Calculated properties

At the MACE-MPA-0 (machine-learned potential) level, Rb3AgBr2 (space group I4/mmm) shows a volume per atom of 44.2 Å³/atom.
According to GGA-PBEsol, Ba2YAu5S6 (space group C2/m) has a volume per atom of 22.2 Å³/atom.
According to SevenNet-0 (machine-learned potential), Cu2HgPbS4 (space group I-42m) has a volume per atom of 22.9 Å³/atom.
At the PET-OMat-S (machine-learned potential) level, NaH2N (space group P21/m) shows a volume per atom of 10.0 Å³/atom. As measured, NaH2N (Fddd) has a volume of 11.79 Å³/atom (diffraction).
At the r²SCAN level, Ir2Pt (space group I4/mmm) shows a volume per atom of 14.6 Å³/atom.
At the HSE level, Ba2AlAu (space group Amm2) shows a volume per atom of 36.2 Å³/atom.
According to GGA-PBEsol, Ca3GaO (space group Pm-3m) (-0.8% biaxial strain in the (001) plane) (remark: doubtful: the k-mesh, or the interpolation on it, may be too coarse) has a volume per atom of 21.1 Å³/atom.
At the GGA-PBEsol level, RuB (space group P-6m2) (-1% biaxial strain in the (10-10) plane) shows a volume per atom of 9.8 Å³/atom.
According to GGA-PBEsol, ilmenite CdSnO3 (space group R-3) (-2.4% biaxial strain in the (10-10) plane) has a volume per atom of 12.6 Å³/atom.
At the SOGGA11 level, NbMoNiAl (space group F-43m) shows a volume per atom of 15.0 Å³/atom.
At the GGA-PBEsol level, TiMoGeC3 (space group P3m1) (+1.6% biaxial strain in the (0001) plane) shows a volume per atom of 12.7 Å³/atom.
According to GGA-PBEsol, FeZn5 (space group R32) (remark: not the ground state) has a volume per atom of 13.0 Å³/atom.
At the r²SCAN level, CsRb3K2As2 (space group P3m1) (-2% uniaxial strain along [0001]) shows a volume per atom of 41.1 Å³/atom.
According to GGA-PBEsol, Ge3S2Se (space group Immm) has a volume per atom of 19.9 Å³/atom.
At the GGA-PBEsol level, Cu5Sn2 (space group P4/mmm) shows a volume per atom of 15.3 Å³/atom.
At the r²SCAN level, BeCdZn2S4 (space group R3m) (-3% biaxial strain in the (0001) plane) shows a volume per atom of 18.8 Å³/atom.